Within DFT-PBEsol, the (001) surface of NbIrSi in Pnma (7.3 Å film) is found to have a work function φ of 4.53 eV.

Within DFT-PBEsol, the (10-10) NbTa2C3 surface in P-3m1, no. 164 (10.9 Å thick) is found to have a work function φ of 4.25 eV.

the (11-20) NiAs-type chromium(II) telluride surface (8.1 Å thick) was studied in DFT-HSE06 (remark: doubtful: this k-mesh is coarse for a metal), where its work function φ equals 4.42 eV.

Within DFT (LDA), the (11-20) surface of Pt2CdSn in P-6m2 (6.2 Å film) is found to have a work function φ of 4.77 eV.

Measurements on C (graphene, P63/mmc) find a work function of 4.31 eV (monolayer, film, 300 K, scanning Kelvin probe microscopy with gold-calibrated tip). An atomically thin sheet of C (carbon) in R-3m, no. 166 (N = 3 layers) was studied in DFT (LDA), where its work function φ equals 4.73 eV.

An atomically thin sheet of SnCuO2 in P4mm, no. 99 (1-layer) was studied in LDA+U, where its work function φ equals 5.53 eV.

Within DFT-PBEsol, the (101) NiCoSi4 surface in P4/mmm, no. 123 (12.3 Å thick) is found to have a work function φ of 4.94 eV.

The (11-20) surface of WN2 in P63/mmc (5.8 Å film) was studied in DFT-PBEsol, where its work function φ equals 4.06 eV.